{"compound": "LiYS2", "space_group": "No. 166", "method": "LDA", "polycrystalline shear modulus in the Voigt-Reuss-Hill approximation [GPa]": 35.14, "Young's modulus (Voigt–Reuss–Hill average) [GPa]": 87.55, "c11 [GPa]": 128.0, "c12 [GPa]": 35.94, "c13 [GPa]": 29.09}
{"compound": "IrSn", "space_group": "No. 194", "system": "keeping the AuSn lattice", "method": "PBE", "electronic density of states near the Fermi level (within about 0.2 eV) [states/eV per atom]": 0.920, "mean magnitude of the group velocity on the Fermi surface [10⁵ m/s]": 3.751, "spin polarisation near the Fermi level [%]": -15.04, "maximum spin magnetic moment on a single atom [μB]": 0.120}
{"compound": "face-centered cubic gold", "system": "under an applied pressure of 6 GPa", "method": "PET-OMAD-S (machine-learned potential)", "polycrystalline shear modulus in the Voigt-Reuss-Hill approximation [GPa]": 24.46, "Young's modulus (Voigt–Reuss–Hill average) [GPa]": 70.47, "c11 [GPa]": 215.5, "c12 [GPa]": 188.0, "c44 [GPa]": 35.95, "polycrystalline Poisson's ratio ν (Hill average)": 0.440, "measured": "Au (Fm-3m) at ambient pressure: Young's modulus 77 GPa (298 K, commercially pure), C11 192.44 GPa (single crystal, 296.5 K), C12 161 GPa (single crystal, 298 K); Au (cubic, Fm-3m) at ambient pressure: C44 42.4 GPa (298 K); Au (fcc, Fm-3m) at ambient pressure: shear modulus 28 GPa (293 K), Poisson's ratio 0.42 (as drawn)"}
{"compound": "TaNbMo", "space_group": "No. 107", "method": "PBE", "electronic density of states near the Fermi level (within about 0.2 eV) [states/eV per atom]": 0.938, "mean magnitude of the group velocity on the Fermi surface [10⁵ m/s]": 4.976, "direction-averaged Drude plasma frequency [eV]": 6.882, "in-plane Drude plasma frequency [eV]": 7.405, "bare c-axis plasma frequency ωp,c [eV]": 5.694, "direction-averaged ρλ [10⁻¹⁶ Ω m²]": 6.749}
{"compound": "diamond cubic Si", "space_group": "Fd-3m", "system": "at 6 GPa", "method": "r2SCAN", "calculated band gap Eg [eV]": 0.62, "measured": "Si (adamantine, Fd-3m) at ambient pressure: band gap 1.12 eV (300 K)"}
{"compound": "NiRhAl2", "space_group": "No. 123", "method": "r2SCAN", "bulk modulus K [GPa]": 194}
{"compound": "bcc molybdenum", "method": "WC", "electronic density of states near the Fermi level (within about 0.4 eV) [states/eV per atom]": 0.646}
{"compound": "TaWMoAl", "space_group": "F-43m", "method": "PBE", "electronic density of states near the Fermi level (within about 0.2 eV) [states/eV per atom]": 1.043, "mean magnitude of the group velocity on the Fermi surface [10⁵ m/s]": 3.632}
{"compound": "Rb", "space_group": "Im-3m", "system": "at 4.5 GPa", "method": "PBE", "electronic density of states near the Fermi level (within about 0.2 eV) [states/eV per atom]": 0.860, "mean magnitude of the group velocity on the Fermi surface [10⁵ m/s]": 6.196, "direction-averaged Drude plasma frequency [eV]": 4.330, "direction-averaged ρλ [10⁻¹⁶ Ω m²]": 17.30, "measured": "Rb (Im-3m) at ambient pressure: plasma energy 3.65 eV (from optical plasma edge, core polarisation neglected)"}
{"compound": "TiIrAl2", "space_group": "No. 119", "method": "PBE", "formation energy per atom [eV atom⁻¹]": -0.65}
{"compound": "iron diphosphide", "space_group": "No. 58", "system": "keeping the RuP2 lattice", "method": "LDA", "calculated minimum vertical band gap [eV]": 0.442}
{"compound": "anti-NiAs-type niobium nitride", "system": "(0001)-plane biaxial strain: +2%", "method": "r2SCAN", "volume [Å^3/atom]": 11.0, "measured": "unstrained NbN (P63/mmc): volume 10.55 Å³/atom (diffraction)"}
{"compound": "CaHgO2", "space_group": "No. 166", "method": "LDA", "volume [Å^3/atom]": 16.2}
{"compound": "zinc-blende aluminum arsenide", "method": "AM05", "electron band mass [mₑ]": 0.32, "measured": "electron mass 0.35 m_e (zincblende, 300 K)"}
{"compound": "ordered CdSe0.25S0.75", "space_group": "No. 215", "method": "PBE", "volume [Å^3/atom]": 27.0}
{"compound": "Pd2CuAu", "space_group": "No. 156", "method": "PBEsol", "ΘD (elastic) [K]": 276.0}
{"compound": "hcp Hf", "space_group": "P63/mmc", "method": "PBEsol", "300 K lattice-scattering resistivity in the basal plane [μΩ·cm]": 30.61, "phonon contribution to the c-axis resistivity at room temperature [μΩ·cm]": 27.96, "total EPC strength λ": 0.412, "electron mean free path at room temperature [nm]": 5.076, "measured": "resistivity 32 μΩ cm (hexagonal, single crystal, in the basal plane, 273 K), resistivity 32.7 μΩ cm (hexagonal, single crystal, along c, 273 K), electron–phonon coupling constant 0.34 (empirical, from tunnelling, Tc and specific heat)"}
{"compound": "delafossite copper gallium oxide", "system": "(0001)-plane biaxial strain: +2.4%", "method": "GLLB-SC", "calculated minimum vertical band gap [eV]": 2.850, "measured": "unstrained CuGaO2 (Pna21): band gap 1.47 eV (powder, diffuse reflectance absorption edge)"}
{"compound": "silver subfluoride (Ag2F)", "space_group": "P-3m1", "method": "r2SCAN", "c-axis resistivity scaling figure of merit (ρ0λ) [10⁻¹⁶ Ω m²]": 100.5}
{"compound": "Sr6SnPbO2", "space_group": "No. 225", "method": "PBEsol", "mass density [g/cc]": 5.492, "mean nearest-neighbour (NN) spacing [Å]": 2.768, "unit cell dimension a [Å]": 10.22, "average bond length from Pb to its 12 closest atoms [Å]": 3.615, "average bond length from Sn to its 12 closest atoms [Å]": 3.615}
{"compound": "CdPb", "space_group": "No. 123", "method": "r2SCAN", "remark": "doubtful: the cell and its end members may not have kept one structure", "ΔE_mix vs. Fm-3m Pb and Fm-3m Cd [meV per atom]": 61.58}
{"compound": "SrGe2", "space_group": "P6/mmm", "method": "PW91", "calculated band gap Eg [eV]": 0.00}
{"compound": "GaBAsSb", "space_group": "No. 160", "method": "PBEsol", "volume [Å^3/atom]": 20.2}
{"compound": "beta-tin", "space_group": "No. 141", "system": "(001)-plane biaxial strain: -2.4%", "method": "PBEsol", "electronic density of states near the Fermi level (within about 0.2 eV) [states/eV per atom]": 0.442, "mean magnitude of the group velocity on the Fermi surface [10⁵ m/s]": 12.96, "direction-averaged Drude plasma frequency [eV]": 9.081, "in-plane Drude plasma frequency [eV]": 9.357, "bare c-axis plasma frequency ωp,c [eV]": 8.502, "direction-averaged ρλ [10⁻¹⁶ Ω m²]": 8.482}
{"compound": "NiCu3", "space_group": "No. 221", "system": "keeping the PtCu3 lattice", "method": "r2SCAN", "maximum spin magnetic moment on a single atom [μB]": 0.000}
{"compound": "CaCu2", "space_group": "No. 139", "method": "PBEsol", "lowest q = 0 optical phonon frequency ν_opt (minus sign if imaginary) [cm⁻¹]": 131.1}
{"compound": "Ta3Sb", "space_group": "Pm-3n", "method": "vdW-DF-cx", "volume [Å^3/atom]": 18.2, "measured": "volume 18.24 Å³/atom (diffraction)"}
{"compound": "GaAl2AsSb2", "space_group": "No. 8", "method": "PET-MAD-S 1.6 (machine-learned potential)", "volume [Å^3/atom]": 27.0}
{"compound": "B1 potassium iodide", "system": "under an applied pressure of 2 GPa", "method": "PET-OMAD-S (machine-learned potential)", "polycrystalline shear modulus in the Voigt-Reuss-Hill approximation [GPa]": 6.89, "Young's modulus (Voigt–Reuss–Hill average) [GPa]": 18.66, "c11 [GPa]": 52.68, "c12 [GPa]": 5.64, "c44 [GPa]": 2.01, "polycrystalline Poisson's ratio ν (Hill average)": 0.354, "measured": "KI (Fm-3m) at ambient pressure: shear modulus 6.21 GPa, Young's modulus 14 GPa, C11 26.7 GPa (single crystal, 293 K, ultrasonic), Poisson's ratio 0.3; KI (NaCl type, Fm-3m) at ambient pressure: C12 4.5 GPa (single crystal, 298 K); KI (cubic, Fm-3m) at ambient pressure: C44 3.7 GPa (single crystal, 298 K)"}
{"compound": "ScAlN2", "space_group": "R-3m", "method": "PBEsol", "c33 [GPa]": 509.6, "c44 [GPa]": 143.6, "polycrystalline Poisson's ratio ν (Hill average)": 0.220, "speed of sound (longitudinal, polycrystalline) [km/s]": 10.24, "vt (polycrystal) [km/s]": 6.136, "ΘD (elastic) [K]": 946.4}
{"compound": "KO3Br", "space_group": "No. 160", "system": "(0001)-plane biaxial strain: +1.2%", "method": "PET-OMat-S (machine-learned potential)", "remark": "doubtful: it relaxed to a cell whose proportions differ from the given one's by over 8%", "volume [Å^3/atom]": 19.1, "measured": "unstrained KO3Br (R3m): volume 16.95 Å³/atom (diffraction)"}
{"compound": "Pt2CuAl", "space_group": "No. 156", "method": "PET-OMat-S (machine-learned potential)", "volume [Å^3/atom]": 14.5}